Experimentally, unstrained MgTa2O6 (P42/mnm) has a volume of 11.38 Å³/atom (diffraction).
Q: What does HSE06 give for MgTa2O6 in P42/mnm (+3% uniaxial strain along [110])?
A: The volume is 11.6 Å³ per atom.

Q: What does PBEsol give for rhombohedral CaZnPH in R-3m?
A: The mean electron effective mass is 0.42 electron masses.

Q: What does HSE06 give for trigonal TaNbInGe in P-3m1 (remark: doubtful: it relaxed to a cell whose proportions differ from the given one's by over 8%)?
A: The density of states within about 0.2 eV of the Fermi level is 0.555 states/eV per atom, the shear modulus (Hill average) is 36.11 GPa, the Young's modulus (Hill average) is 98.58 GPa, the elastic constant C11 is 146.9 GPa, the elastic constant C12 is 98.24 GPa and the elastic constant C13 is 138.6 GPa.

Task: estimate the PET-MAD-S 1.6+D3(BJ) (machine-learned potential) result for triclinic Hg4Se3S in P-1.
Answer: volume 26.7 Å³ per atom